Computed values

Na2VI3F (Immm) / PET-OMat-S (machine-learned potential) (remark: without LO-TO splitting) / ω$_{max}$(Γ) 429 cm-1
CaPtAu$_{2}$ (P4/mmm) / optPBE-vdW / formation energy -0.6 eV/atom
NbPtS$_{3}$Se (Pm) / SCAN+rVV10 / electronic density of states near the Fermi level (within about 0.4 eV) 0.325 states/eV per atom
ordered Si$_{0.5}$Ge$_{0.5}$ (I2$_{1}$3), at the lattice parameters of SiSn / TM / computed E$_{gap}$ 0.0 eV; vs experimental value: Si0.5Ge0.5 (alloy, amorphous): optical gap 1.45 eV (film, hydrogenated a-Si,Ge:H, about 50 at.% Ge, glow discharge, Tauc plot)
Ta$_{4}$NbMo$_{2}$ (Cmmm) / HSE06 (remark: doubtful: differences from other cells or methods may come from unequal k-meshes, smearings or other settings) / maximum zone-centre phonon frequency ω$_{max}$ of the modelled cell 322.2 cm-1
PbSc$_{2}$GeO$_{6}$ (R3) / MACE-MPA-0 (machine-learned potential) / average volume per atom 13 A^3/atom
Sc2GaN3 (P2/m) / PBEsol / average of the 6 shortest interatomic distances from the Ga site 2.194 angstrom
In$_{4}$NP$_{2}$As (R3m) / GFN1-xTB (tight binding) / elastic modulus C$_{44}$ 9.00 GPa / Hill-averaged Poisson ratio 0.380 / H$_{V}$ (empirical estimate) 2.397 GPa / polycrystalline longitudinal elastic wave velocity v$_{l}$ 3.977 km s⁻¹ / S-wave velocity of the polycrystalline material 1.750 km s⁻¹ / elastic-constant Debye temperature T$_{D}$ 202.7 K
Mg5STe4 (I-4) / DD-PBE0 / computed E$_{gap}$ 3.6 eV
TaMnRu$_{2}$ (P4/mmm) / MACE-MPA-0 (machine-learned potential) / formation energy -0.3 eV/atom
HSF (P212121) / HSE06+BSE / lowest direct exciton binding energy 1.086 eV / lowest optically allowed excitonic transition energy 2.626 eV / BSE refractive index at 589 nm 2.301
W$_{6}$AlGe (Pm-3) / HSE06 / electronic density of states near the Fermi level (within about 0.2 eV) 0.393 states/eV per atom / Hill-averaged shear modulus G$_{H}$ 156.3 GPa / Hill Young's modulus E$_{H}$ 396.3 GPa / elastic modulus C$_{11}$ 567.3 GPa / elastic modulus C$_{12}$ 143.3 GPa / elastic modulus C$_{44}$ 127.2 GPa
Cd$_{4}$Mg$_{2}$STe$_{5}$ (P3m1) / DD-RSH-CAM / computed E$_{gap}$ 2.0 eV
HfZnAl2 (Cmmm) / PET-MAD-S 1.6 (machine-learned potential) / average volume per atom 16 A^3/atom
In$_{4}$BSb$_{5}$ (Imm2) / r2SCAN / calculated density 5.736 g/cm³ / avg. NN distance r$_{NN}$ 2.621 angstrom / unit cell dimension a 4.428 angstrom / lattice constant b 22.32 angstrom / cell length c 6.321 angstrom / average of the 4 shortest interatomic distances from the B site 2.411 angstrom
Mo2N (R-3m) / MACE-MPA-0 (machine-learned potential) (remark: without LO-TO splitting) / ω$_{max}$(Γ) 497 cm-1
Ru$_{2}$AlNi (Pmm2) / r2SCAN / calculated density 9.252 g/cm³ / avg. NN distance r$_{NN}$ 2.548 angstrom / unit cell dimension a 2.719 angstrom / lattice constant b 3.620 angstrom / cell length c 5.249 angstrom / average of the 12 shortest interatomic distances from the Al site 2.640 angstrom
15R-zinc(II) sulfide (R3m), uniaxial strain ε = -4.5% along [1-100] / LDA / computed E$_{gap}$ 2.3 eV; vs experimental value: unstrained ZnS (phase not stated): band gap 3.54 eV (300 K, direct)
ZrCuGa$_{2}$ (P4/nmm) / r2SCAN / formation energy -0.4 eV/atom
sodium tin tribromide (Cmc2$_{1}$), (010) in-plane biaxial strain of +1.5%, no out-of-plane cell relaxation / rVV10 / frequency of the lowest Γ-point optical mode (negative values denote imaginary frequencies) 26.86 cm-1
ordered Ga$_{0.5}$Al$_{0.5}$Sb (P3m1), uniaxial strain ε = +2% along [0001] / r2SCAN / average volume per atom 30 A^3/atom
RbNaZrF$_{6}$ (P312) / PET-MAD-S 1.6 (machine-learned potential) (remark: without LO-TO splitting) / ω$_{max}$(Γ) 558 cm-1
scandium oxide fluoride (Pnma) / B1WC / computed minimum direct energy gap 6.812 eV
barium indium oxide (Ima2), uniaxial strain ε = +1.2% along [100] / HSE06 / computed E$_{gap}$ 2.1 eV; vs experimental value: Ba2In2O5 (Ima2): optical gap 2.94 eV (at an unstated temperature, by diffuse reflectance spectroscopy, on a polycrystal)